Simulation summary

DFT-LDA gives the (110) surface of rutile TiO2 [P42/mnm] (9.7 Å film) an E_vac − E_CBM of 6.36 eV. In experiments on TiO2 (rutile, P42/mnm), the electron affinity is 4 eV (single crystal, derived from Au barrier height, assuming effective mass 9 m0, Au Schottky barrier).

DFT (PBEsol) gives the (110) CoNiSi2 surface [Pmm2] (film thickness 4.3 Å) an average nearest-neighbour interatomic distance of 2.287 angstrom, a film thickness (nucleus to nucleus) of 2.331 angstrom and a minimum distance between any two atoms of 2.245 angstrom.

DFT (PBE) predicts that the (110) TiTaRe2 surface [Fm-3m] (film thickness 4.5 Å) has a surface formation energy of 2.90 J m-2.

HSE03 predicts that Mg4GeSiO8 [Ima2] has a calculated largest energy gap near the Fermi level of 4.923 eV and a calculated energy gap between occupied and unoccupied states of 4.923 eV.

PBE0@PBE gives LaYO3 [P2/m] a calculated band-gap energy of 6.21 eV.

HSE06+D3(BJ) gives the neutral indium vacancy in a sheet of InTe (supercell size: 36 atoms) an ionisation energy of 5.73 eV.

PBE+D3(BJ) predicts that a sheet of TaZrS4 [P2/m] (thickness of 2 layers) has an average nearest-neighbour interatomic distance of 2.485 angstrom, a thickness d from the bottommost to the topmost atom of 8.819 angstrom and an average spacing between neighboring layers of 5.767 angstrom.

MACE-MPA-0 (machine-learned potential) predicts that neutral antisite indium on the aluminum sublattice in ordered Al0.75In0.25P [P-43m] (supercell size: 32 atoms, reference: pure elements) has an E_form of 0.91 eV.

DFT (PBEsol) gives a (100) film of SrSnP (around 9 Å in thickness, indices relative to the ordered structure's axes, outermost Sn exchanged for Ga) an average nearest-neighbour interatomic distance of 2.561 angstrom, a thickness d from the bottommost to the topmost atom of 6.288 angstrom and a first-neighbor distance from a substitutional site to the film's host atoms of 2.228 angstrom.

PET-OMat-S (machine-learned potential) gives ZnHg8S3Te6 [P31m] a ΔEf of -0.16 eV/atom.

DFT (PBE) gives a substitutional aluminum impurity at the silicon site in ZnSiN2 [R3m] (1 in every 7, with -1.6% equibiaxial strain parallel to (0001) in the ordered crystal's frame) a unit cell dimension a of 3.040 angstrom, a unit-cell parameter c of 15.85 angstrom, an average distance from the dopant atom to the nearest neighboring atom of 1.797 angstrom and a relative change in mean atomic volume of 0.286 %.

r2SCAN meta-GGA predicts that Ta3ZrNb2N3 [Cm] has a D_calc of 11.58 g/cm³, an average nearest-neighbour interatomic distance of 2.155 angstrom, a unit cell dimension a of 5.344 angstrom, a b of 9.273 angstrom, a unit-cell parameter c of 4.990 angstrom and a conventional unit cell angle β of 90.48 °.

DFT-LDA predicts that the (110) Ru2FePb surface [Fm-3m] (film thickness 11.0 Å) has a DOS within ~0.2 eV of EF of 1.190 states/eV per atom, a spin polarization near the Fermi level of 21.20 % and a max. atomic spin moment ms of 3.037 μ_B.

HSE06 hybrid DFT gives Al2NP [R3m] a calculated energy gap between occupied and unoccupied states of 0.145 eV.

vdW-DF-C09 gives a sheet of InS [P63/mmc] (thickness of 4 layers) an E_vac − E_CBM of 4.80 eV.

PBE+D3(BJ) predicts that YCl3 [C2/m] has an atomic volume of 30.0 A^3/atom. Measurements on it find a volume of 31.05 Å³/atom (diffraction).

DFT (PBEsol) predicts that RhCo [P-6m2] (remark: without LO-TO splitting) has an ω_max(Γ) of 280 cm⁻¹.

SevenNet-l3i5 (machine-learned potential) predicts that the (11-20) Cd2Zn2SeTe3 surface [R3m] (film thickness 8.9 Å) has a surface formation energy of 0.20 J m-2.

PBE+D3 predicts that a sheet of HgGeBr5Cl (remark: doubtful) has an ionisation energy of 6.81 eV.

vdW-DF-cx predicts that a sheet of BN [P-6m2] (1 layer) has a cleaving energy of 0.39 J m-2.

HSE06 hybrid DFT gives a substitutional indium impurity at the tin site (site 2 of 4) in ordered Sn0.5Ge0.5 [P3m1] (biaxial ε∥ = +1% on (0001), 6.25% In) (remark: doubtful) a net spin magnetization integrated over the cell of 0.500 μ_B and a max. atomic spin moment ms of 0.081 μ_B.

r2SCAN meta-GGA gives Cs2SeBr6 [Fm-3m] a unit cell dimension a of 10.88 angstrom.

r2SCAN meta-GGA gives the neutral sulfur vacancy in a sheet of NbS2 (supercell size: 36 atoms) an electron work function of 5.97 eV.

DFT (PBEsol) gives the neutral ruthenium vacancy in Heusler NbRu2Al (supercell size: 32 atoms, reference: pure elements) (remark: doubtful: it includes the strain energy of another functional's geometry) an E_form of 2.66 eV.

DFT (PBE) predicts that Zn3Tl3AlGa2O12 [Cm] has a me* of 0.15 m_e.

WC gives the (001) Na4SnS4 surface [P-421c] (film thickness 7.0 Å) an ionisation energy of 5.73 eV.

DFT-LDA predicts that rock-salt HfC [Fm-3m] has an atomic volume of 12.0 A^3/atom.

DFT (PBE) predicts that the (11-20) surface of hexagonal CsMgCl3 [P63/mmc] (14.9 Å film) has an average nearest-neighbour interatomic distance of 2.713 angstrom, a film thickness (nucleus to nucleus) of 14.33 angstrom and a minimum distance between any two atoms of 2.450 angstrom.

DFT (PBE) predicts that a sheet of Si5GeAs3P3 (remark: doubtful) has an E_vac − E_CBM of 3.81 eV.

DFT-LDA gives a substitutional cadmium impurity at the thallium site in Li5TlIn [R3m] (substituted fraction x = 1/4) a DOS within ~0.4 eV of EF of 0.332 states/eV per atom.

DFT (PBEsol) gives the (001) surface of Cr2VAs2I2 [C2/m] (12.2 Å film) a net magnetic moment μ of 1.27 μB/atom.

r2SCAN meta-GGA gives the (100) Ga6P3Sb2As surface [C2] (film thickness 18.4 Å) an ionisation energy of 5.05 eV.